Within revPBE0, Cu2 Ge1 Te4 Zn1 (I$\bar{4}$) (remark: doubtful) is found to have a theoretical largest energy gap near the Fermi level of 1.365 eV.
Within hybrid DFT (HSE06), Cr1 O6 Sr2 Ta1 (I4/m) (remark: not the ground state) is found to have a theoretical largest energy gap near the Fermi level of 3.746 eV, a theoretical electronic gap between occupied and empty levels of 3.746 eV and a highest spin moment of any atom of 2.561 μB.
Within hybrid DFT (HSE06), a S dopant on a Cl site in Cl2 Cs2 F4 Ti1 (C2/m) (1 in 8) (remark: doubtful) is found to have a theoretical largest energy gap near the Fermi level of 2.076 eV.
N6 Zn1 (C2) was studied in DFT (LDA), where its theoretical largest energy gap near the Fermi level equals 3.768 eV and its theoretical electronic gap between occupied and empty levels equals 3.768 eV.
Within hybrid DFT (HSE06), a vanadium dopant on a Mg site in rock-salt MgSe (1 in 16) is found to have a theoretical largest energy gap near the Fermi level of 2.409 eV, a theoretical electronic gap between occupied and empty levels of 2.409 eV, a total spin magnetic moment of the cell of 3 μB and a highest spin moment of any atom of 2.654 μB. Experimentally, undoped MgSe (zincblende, F-43m) has a band gap of 4.0 eV.
Ge1 O8 Si2 Zn2 (C2/m) was studied in hybrid DFT (HSE06), where its theoretical largest energy gap near the Fermi level equals 4.772 eV and its theoretical electronic gap between occupied and empty levels equals 4.772 eV.
Sn substituting for Si (site 1 of 4) in SiO2 (P1) (1 in 16) was studied in DFT (PBEsol), where its theoretical largest energy gap near the Fermi level equals 4.317 eV and its theoretical electronic gap between occupied and empty levels equals 4.317 eV. Experiment gives undoped SiO2 (amorphous, fused silica) a band gap of 9.0 eV (298 K).
N substituting for O (3-fold site) in M'-YTaO4 (P2/c) (6.25% N) was studied in HSE06@PBE, where its theoretical largest energy gap near the Fermi level equals 2.776 eV, its theoretical electronic gap between occupied and empty levels equals 2.095 eV, its total spin magnetic moment of the cell equals 1 μB and its highest spin moment of any atom equals 0.258 μB. Measurements on YTaO4 (P2/c) find an optical gap of 5.1 eV (at an unstated temperature, from absorption and luminescence, on a powder).
A Cl dopant on an I site in Br1 Cs1 Ge1 I2 (P1) (1 in 14) was studied in hybrid DFT (HSE06), where its theoretical largest energy gap near the Fermi level equals 1.552 eV and its theoretical electronic gap between occupied and empty levels equals 1.552 eV.
Within GW (G0W0 from r²SCAN), a neutral Si vacancy in YTiSi2O7 (C2) (33-atom cell) is found to have a theoretical largest energy gap near the Fermi level of 3.565 eV and a theoretical electronic gap between occupied and empty levels of 2.361 eV.
Cd3 Hg1 S2 Se2 (R3m) was studied in TASK, where its theoretical largest energy gap near the Fermi level equals 1.265 eV and its theoretical electronic gap between occupied and empty levels equals 1.265 eV.
Within DSH, monoclinic InVO4 (C2/m) is found to have a theoretical largest energy gap near the Fermi level of 6.166 eV and a theoretical electronic gap between occupied and empty levels of 6.166 eV.
Within hybrid DFT (HSE06), a vanadium dopant on a Zr site in monoclinic ZrO$_{2}$ (1 in 8) is found to have a theoretical largest energy gap near the Fermi level of 3.360 eV, a theoretical electronic gap between occupied and empty levels of 3.360 eV and a total spin magnetic moment of the cell of 1 μB. In the lab, undoped ZrO2 (P21/c) shows a band gap of 5.5 eV.
Within hybrid DFT (HSE06), As1 Cu2 K4 Sb1 (Amm2) is found to have a theoretical largest energy gap near the Fermi level of 1.711 eV and a theoretical electronic gap between occupied and empty levels of 1.711 eV.
Cr substituting for Sn in chalcopyrite ZnSnP2 (I-42d) (1 in 8) was studied in r²SCANh, where its theoretical largest energy gap near the Fermi level equals 0.812 eV, its theoretical electronic gap between occupied and empty levels equals 0.812 eV, its total spin magnetic moment of the cell equals 2 μB and its highest spin moment of any atom equals 2.530 μB. Experimentally, undoped ZnSnP2 (chalcopyrite, I-42d) has a band gap of 1.66 eV (at Γ).
Within hybrid DFT (HSE06), an Al dopant on a Ni site in wolframite-type NiMoO$_{4}$ (P2/c) (1 in 4) (remark: not the ground state; doubtful) is found to have a theoretical largest energy gap near the Fermi level of 1.849 eV, a theoretical electronic gap between occupied and empty levels of 0.745 eV, a total spin magnetic moment of the cell of 5 μB and a highest spin moment of any atom of 1.692 μB. As measured, undoped NiMoO4 (P2/c) has a band gap of 1.7 eV (polycrystal, 295 K, optical reflectance edge).
Within PBEsol+U, ilmenite NiTiO$_{3}$ (remark: not the ground state) is found to have a theoretical largest energy gap near the Fermi level of 2.890 eV and a theoretical electronic gap between occupied and empty levels of 2.890 eV.
Within TASK, a Pd dopant on an Y site in rock-salt YN (Fm$\bar{3}$m) (1 in 16) is found to have a theoretical largest energy gap near the Fermi level of 0.452 eV and a theoretical electronic gap between occupied and empty levels of 0.000 eV. When undoped YN (Fm-3m) is measured, the band gap is 1.5 eV.
Within r²SCAN0, a Rh dopant on a Ge site in Ge1 S2 (I$\bar{4}$2d) (1 in 10) (remark: doubtful) is found to have a theoretical largest energy gap near the Fermi level of 1.327 eV. As measured, undoped Ge1 S2 (amorphous) has an optical gap of 3.07 eV.
Within hybrid DFT (HSE06), a neutral Li antisite on the Cu site in Cu1 Li5 O4 (C2/m) (40-atom cell) is found to have a theoretical largest energy gap near the Fermi level of 2.151 eV, a theoretical electronic gap between occupied and empty levels of 2.015 eV, a total spin magnetic moment of the cell of 2 μB and a highest spin moment of any atom of 0.456 μB.
Within DFT (PBEsol), a Mo dopant on a W site in N2 W1 (Fd$\bar{3}$m) (1 in 8) is found to have a theoretical largest energy gap near the Fermi level of 0.627 eV and a theoretical electronic gap between occupied and empty levels of 0.627 eV.
Within evGW0@PBEsol, neutral interstitial Ge in Ge2 N8 Si3 Zr1 (Cc) (28-atom cell) is found to have a theoretical largest energy gap near the Fermi level of 2.070 eV and a theoretical electronic gap between occupied and empty levels of 1.552 eV.
Within HSE12, a neutral Al antisite on the P site (next to 4 In) in Al1 As5 In6 P2 (Cm) (42-atom cell) (remark: doubtful: the moment doesn't fit the electron count, so bands are partly filled on this k-mesh) is found to have a theoretical largest energy gap near the Fermi level of 0.232 eV, a theoretical electronic gap between occupied and empty levels of 0.000 eV, a total spin magnetic moment of the cell of 1 μB and a highest spin moment of any atom of 0.132 μB.
Within r²SCAN+D3(BJ), an Y dopant on a Ca site in PbFCl-type CaHCl (P4/nmm) (1 in 8) is found to have a theoretical largest energy gap near the Fermi level of 3.887 eV and a theoretical electronic gap between occupied and empty levels of 0.104 eV.
Sb substituting for S in Pb4SSe3 (P-1) (1 in 4) was studied in hybrid DFT (HSE06), where its theoretical largest energy gap near the Fermi level equals 0.548 eV and its theoretical electronic gap between occupied and empty levels equals 0.000 eV.
Fe3Al2Si3 (P-1) was studied in hybrid DFT (HSE06), where its theoretical largest energy gap near the Fermi level equals 1.060 eV and its theoretical electronic gap between occupied and empty levels equals 1.060 eV. As measured, it has a band gap of 0.18 eV (polycrystal, Arrhenius plot of resistivity).
Within DFT (LDA), a neutral Ba vacancy defect (site 1 of 2) in At1 Ba1 H2 (Cm) (32-atom cell) is found to have a theoretical largest energy gap near the Fermi level of 2.870 eV and a theoretical electronic gap between occupied and empty levels of 0.000 eV.
Within PBEsol0, geikielite (MgTiO3) (R-3) is found to have a theoretical largest energy gap near the Fermi level of 6.185 eV and a theoretical electronic gap between occupied and empty levels of 6.185 eV. Experimentally, it has a band gap of 3.7 eV (geikielite).
Within hybrid DFT (HSE06), Hf1 O4 Si1 (I4$_{1}$/amd) is found to have a theoretical largest energy gap near the Fermi level of 7.231 eV and a theoretical electronic gap between occupied and empty levels of 7.231 eV. Measurements on Hf1 O4 Si1 (amorphous) find a band gap of 6.0 eV.
Zr substituting for Ta in Ba3CoTa2O9 (P-3m1) (1 in 4) was studied in HSEsol (remark: doubtful), where its theoretical largest energy gap near the Fermi level equals 2.268 eV.
A Te dopant on a Cl site (site 2 of 3) in Cl3 N3 Ti1 (P$\bar{1}$) (1 in 12) was studied in r²SCAN+D3(BJ), where its theoretical largest energy gap near the Fermi level equals 0.797 eV and its theoretical electronic gap between occupied and empty levels equals 0.797 eV.
Within DFT (LDA), Al2 As1 Ga2 P3 (Cmm2) is found to have a theoretical largest energy gap near the Fermi level of 1.209 eV and a theoretical electronic gap between occupied and empty levels of 1.209 eV.